Computed values

At the HSE06 level, orthorhombic MnNiO2 (#65) (P = 8 GPa) shows a V/N of 10 A^3/atom.
At the HSE06+D3(BJ) level, monoclinic Ga2Se2S (#8) shows a V/N of 21 A^3/atom.
At the PBEsol level, Li2InBS4 (I-4) shows a V/N of 18 A^3/atom.
According to HSE06, tetragonal Sr2CaRuO6 (#87) has a V/N of 13 A^3/atom.
At the r2SCAN level, tetragonal LaLuScAu3 (#139) shows a V/N of 22 A^3/atom.
At the vdW-DF-cx level, trigonal H2Hg2O3 (#164) shows a V/N of 12 A^3/atom.
According to HSE06, wurtzite-stannite MnCu2SiS4 has a V/N of 19 A^3/atom.
According to LDA, cubic barium aluminum niobate (Ba2AlNbO6) (#225) (P = 6 GPa) has a V/N of 12 A^3/atom.
According to PBEsol, tetragonal MgBeGe2As4 (#82) has a V/N of 22 A^3/atom.
According to HSE12s, TiMo2V (F-43m) has a V/N of 15 A^3/atom.
According to PBEsol+D3(BJ), Cd2PbSTe2 (P3m1) has a V/N of 33 A^3/atom.
According to SG4, trigonal Ga2AlN2As (#156) has a V/N of 14 A^3/atom.
At the PBEsol level, rhombohedral LuSc2Ga2N5 (#166) shows a V/N of 11 A^3/atom.
According to r2SCAN+rVV10, rhombohedral OsTlCl6 (#166) has a V/N of 26 A^3/atom.
According to HSE03, trigonal CsLi5Bi2 (#156) has a V/N of 29 A^3/atom.
As measured, unstrained VPd2 (Immm) has a volume of 14.18 Å³/atom (diffraction). According to HSE06, orthorhombic VPd2 (#71) (ε_[001] = -2.4%, uniaxial) has a V/N of 14 A^3/atom.